Computed values

At the DFT-PBE level, Li1 Te4 Ti2 (No. 227) shows a magnetic moment of 0.13 μB per atom. At the DFT (LDA) level, Fe3 Ni1 O4 (No. 47) shows a magnetic moment of 1.72 μB per atom. At the DFT-PBE level, CdCrTe2 (Cm) (remark: not the ground state) shows a magnetic moment of 0.00 μB per atom. According to AM05, barium iron niobate (Ba₂FeNbO₆) (No. 123) (-0.8% equibiaxial strain in (110)) has a magnetic moment of 0.38 μB per atom. At the PBE+U level, Ba3Cr2O6 (I4/mmm) shows a magnetic moment of 0.55 μB per atom. According to r²SCAN+rVV10, F1 Mo1 P1 (No. 187) has a magnetic moment of 0.10 μB per atom. At the rev-vdW-DF2 level, Ag1 O6 Ti1 V2 (No. 8) shows a magnetic moment of 0.30 μB per atom. According to DFT-PBE, As6 Cr1 Fe2 (No. 10) has a magnetic moment of 0.22 μB per atom. At the DFT-PBE level, S2 Se2 V1 W1 (No. 156) shows a magnetic moment of 0.13 μB per atom. According to PBE+U, Rb4Cr2O5 (Cm) has a magnetic moment of 0.00 μB per atom. According to DFT-r2SCAN, NiO (Fm-3m) (+2% biaxial strain in the (001) plane) (remark: not the ground state) has a magnetic moment of 1.00 μB per atom. According to vdW-DF2, MnFeCoPt (Pmm2) has a magnetic moment of 0.00 μB per atom. According to DFT-PBE, Co3 Fe4 Ni1 (No. 123) has a magnetic moment of 2.11 μB per atom. According to DFT-PBE, Fe3P2O10 (C2/m) has a magnetic moment of 0.78 μB per atom. At the SCAN level, C1 Cr1 N1 Ti1 (No. 160) shows a magnetic moment of 0.61 μB per atom. At the DFT-PBEsol level, Co1 Mn1 Ni2 (No. 47) (uniaxially strained by -2.4% along [100], zero transverse strain) shows a magnetic moment of 0.00 μB per atom. According to DFT-PBEsol, MnP (P63/mmc) (on the lattice of MnAs) has a magnetic moment of 1.29 μB per atom. As measured, unstrained MnP (Pnma) has a saturation moment per atom of 0.65 μB (single crystal, 0 K). According to DFT-r2SCAN, cobalt carbonate (CoCO₃) (No. 167) (uniaxial [0001] strain of +1.5%) has a magnetic moment of 0.00 μB per atom. At the DFT-PBE level, Mn2FeCo (Pmmm) (+1.5% biaxial strain in the (001) plane) shows a magnetic moment of 1.66 μB per atom. According to LAK, ordered Ta₀.₇₅Nb₀.₂₅Co₂ (No. 156) has a magnetic moment of 1.32 μB per atom. At the DFT-r2SCAN level, Fe1 Hf1 O6 Sr2 (No. 225) (ferromagnetic configuration) shows a magnetic moment of 0.20 μB per atom. According to DFT-PBEsol, cubic potassium manganese fluoride (AFM, alternating (110) planes) has a magnetic moment of 0.00 μB per atom. At the DFT-PBEsol level, Fe1 Li2 Ni1 O4 (No. 119) (+1.6% equibiaxial strain in (110)) shows a magnetic moment of 0.45 μB per atom. According to DFT-PBE, CrFeAs (P-62m) (remark: not the ground state) has a magnetic moment of 0.70 μB per atom. According to DFT (LDA), vanadium dioxide (VO₂) (No. 141) has a magnetic moment of 0.32 μB per atom. According to DFT-PBEsol, Fe1 Ni6 Pt1 (No. 123) (biaxially strained by +4.5% in the (001) plane, cell otherwise fixed) has a magnetic moment of 0.88 μB per atom. According to DFT-PBE, Co1 Fe1 Ni1 (No. 156) has a magnetic moment of 1.59 μB per atom. Experiment gives Fe0.333Co0.333Ni0.333 (alloy, Fm-3m) a saturation moment per atom of 1.702 μB (5 K, SQUID magnetometry). According to DFT-PBE, L10 NiFe (P4/mmm) (at 1.5 GPa) has a magnetic moment of 1.63 μB per atom. Measurements on Fe0.5Ni0.5 (alloy, Fm-3m) at ambient pressure find a saturation moment per atom of 1.56 μB (single crystal, 300 K, disordered, volume magnetization). At the PBE+U level, Cr2 Nb3 O14 Sb3 (No. 166) shows a magnetic moment of 0.27 μB per atom. According to DFT-r2SCAN, Fe1 Ni1 Pt2 (No. 123) (+3% equibiaxial strain in (110)) has a magnetic moment of 1.28 μB per atom. At the PBE+U level, Co7 O12 Sn1 (No. 148) shows a magnetic moment of 0.26 μB per atom. At the WC+U level, NaY2FeO6 (R-3) (+3% uniaxial strain along [0001]) shows a magnetic moment of 0.30 μB per atom.